Simulation summary

1. cubic antiperovskite Ca3NSb, uniaxially strained by -1.6% along [001]: TASK mean electron mass 0.26 m_e
2. α-GeTe (R3m): PBE (remark: without LO-TO splitting) top optical phonon 135 cm-1; vs measured: highest zone-centre phonon 127 cm⁻¹ (rhombohedral ferroelectric, Raman scattering)